DFT results

We ran LDA on the NbTiO4(010) surface (space group Cmmm, no. 65) (6.7 Å thick) and found that its surface energy per unit area is 0.8 J/m². When NiCoFe (space group I4mm, no. 107) is calculated with GGA-PBE, the N(E) within ~0.4 eV of EF is 1.086 states/eV per atom, the spin polarization P close to the Fermi level is -54.07 % and the largest local magnetic moment (spin contribution) is 2.511 μB. We ran GGA-PBEsol on the NiPtSi2(010) surface (space group Pmc2_1, no. 26) (17.3 Å thick) and found that its surface energy per unit area is 2.3 J/m². We ran GGA-PBEsol on Ta2WVGe2Si6 (space group I4mm, no. 107) (remark: doubtful) and found that its excess enthalpy over a mechanical mixture of P4mm WTaGeSi3 and P4mm VTaGeSi3 is -6.622 meV atom⁻¹. When the orthorhombic nickel monogermanide(100) surface (5.4 Å thick) is calculated with GGA-PBE, the N(E) within ~0.2 eV of EF is 0.681 states/eV per atom. When the (100) surface of BaCuNiAs2 (space group I-4m2) (4.2 Å film) is calculated with SevenNet-l3i5 (machine-learned potential), the surface energy per unit area is 0.5 J/m². When beta-V2O5 (space group P21/m) is calculated with rev-vdW-DF2 (remark: doubtful), the me* is 1.02 m₀. When Ni2Ti2SiGe (space group Pmn2_1, no. 31) is calculated with GGA-PBEsol, the N(E) within ~0.4 eV of EF is 0.569 states/eV per atom. We ran r²SCAN on the (001) surface of CdCl2 (space group Pnnm) (9.7 Å film) and found that its ionization potential is 7.7 eV. When InY3P2N2 (space group P4/mmm, no. 123) is calculated with r²SCAN, the ρ_calc is 5.233 g cm⁻³, the mean nearest-neighbour (NN) spacing is 2.624 Å, the cell length a is 5.248 Å, the unit-cell edge length c is 5.433 Å, the average distance d_avg from N to the 6 nearest atoms is 2.655 Å and the average distance d_avg from P to the 6 nearest atoms is 2.655 Å. We ran r²SCAN+rVV10 on an Au substitutional on Ni (Au_Ni) (site 1 of 2) in FeNi3 (space group I4/mmm, no. 139) (site fraction 1/24) and found that its N(E) within ~0.4 eV of EF is 0.746 states/eV per atom, its spin polarization P close to the Fermi level is -62.89 %, its net spin magnetic moment per cell is 39.69 μB and its largest local magnetic moment (spin contribution) is 3.097 μB. We ran GGA-PBEsol on the Al4Ni3(110) surface (space group C2/m, no. 12) (3.6 Å thick) and found that its surface energy per unit area is 1.8 J/m². We ran LDA on a neutral H interstitial (H_i) in NiTiGe (space group Pnma, no. 62) (24 atoms/cell) (remark: doubtful) and found that its net spin magnetic moment per cell is 0.002 μB and its largest local magnetic moment (spin contribution) is 0.000 μB. We ran GGA-PBEsol on the Al12Ta(001) surface (space group Im-3, no. 204) (11.5 Å thick) and found that its calculated electronic band gap is 0.0 eV. We ran HSE06@PBE on the caesium hafnium chloride(111) surface (space group Fm-3m, no. 225) (11.9 Å thick) and found that its ionization potential is 7.8 eV. When the (100) surface of ZrNiGe2 (space group Pmn21) (7.9 Å film) is calculated with LDA, the N(E) within ~0.2 eV of EF is 0.448 states/eV per atom. We ran LDA on neutral Ga on the As site (Ga_As) (next to 1 Al and 3 Ga) in AlGa2As3 (space group Cm, no. 8) (pure-element reservoirs, 30-atom supercell) (remark: doubtful: it includes the strain energy of another functional's geometry) and found that its ΔEf is 2.2 eV. When the wurtzite carborundum(11-20) surface (d_slab = 9.2 Å, hydrogen termination) is calculated with PBE+D3(BJ), the electron affinity (EA) is 2.2 eV. When the zinc monoxide(10-10) surface (5.6 Å thick) is calculated with GGA-PBEsol, the electron affinity (EA) is 4.6 eV. Experimentally, it has an electron affinity of 4.6 eV (single crystal, (10-10) face, sputtered and annealed, extrapolated to time zero after annealing, ARUPS). We ran GGA-PBEsol on the (11-20) surface of Zn2STe (space group P3m1) (8.1 Å film) and found that its calculated electronic band gap is 2.0 eV. In the lab, bulk ZnS0.5Te0.5 (alloy) shows a band gap of 2.36 eV. We ran r²SCAN on a neutral O vacancy (site 1 of 4) in LuScSi2O7 (space group C2) (33-atom cell, from the pure elements) and found that its ΔEf is 6.4 eV. When NiCoWMn (space group Fmmm, no. 69) is calculated with MACE-MPA-0 (machine-learned potential), the mean atomic volume is 12 Å^3/atom. We ran GGA-PBEsol on the dicobalt boride(101) surface (space group I4/mcm, no. 140) (6.4 Å thick) and found that its N(E) within ~0.2 eV of EF is 1.229 states/eV per atom, its spin polarization P close to the Fermi level is -59.29 % and its largest local magnetic moment (spin contribution) is 1.266 μB. When In2Au2CuAg3 (space group Pmm2, no. 25) is calculated with r²SCAN+rVV10, the N(E) within ~0.4 eV of EF is 0.254 states/eV per atom. We ran GGA-PBE on a sheet of SnGeTeSe (remark: doubtful) and found that its ionization potential is 4.2 eV. When an Al substitutional on Co (Al_Co) (4-fold site) in linnaeite (cobalt(II,III) sulfide) (16.7% Al-doped) is calculated with LDA, the N(E) within ~0.4 eV of EF is 0.648 states/eV per atom, the spin polarization P close to the Fermi level is -10.86 %, the net spin magnetic moment per cell is 0.923 μB and the largest local magnetic moment (spin contribution) is 0.523 μB. When a Hf substitutional on Zr (Hf_Zr) in zirconium(III) chloride (space group P6_3/mcm, no. 193) (site fraction 1/6) is calculated with LDA (remark: doubtful), the N(E) within ~0.4 eV of EF is 0.299 states/eV per atom. We ran optB88-vdW on a neutral missing Sn atom (V_Sn) (next to 6 I) in ordered SnBr0.5I1.5 (space group P3m1, no. 156) (pure-element reservoirs, 24-atom supercell) (remark: doubtful: it includes the strain energy of another functional's geometry) and found that its ΔEf is 2.3 eV. We ran GGA-PBEsol on a neutral Cu interstitial in In2AsP (space group P-4m2) (32-atom cell) and found that its largest displacement magnitude among host-lattice atoms is 0.099 Å. When β-Y2Si2O7 (space group C2/m) is calculated with SevenNet-l3i5 (machine-learned potential), the mean atomic volume is 13 Å^3/atom. In experiments on Y2Si2O7 (C2/m), the volume is 12.92 Å³/atom (280 K, diffraction). When a sheet of ordered W0.5Mo0.5S2 (space group Cm, no. 8) (1 layer thick) is calculated with r²SCAN+rVV10, the ionization potential is 6.0 eV. When a neutral O vacancy (site 1 of 5) in MgZn7O8 (space group Amm2) (32-atom cell, from the pure elements) is calculated with r²SCAN, the ΔEf is 4.1 eV.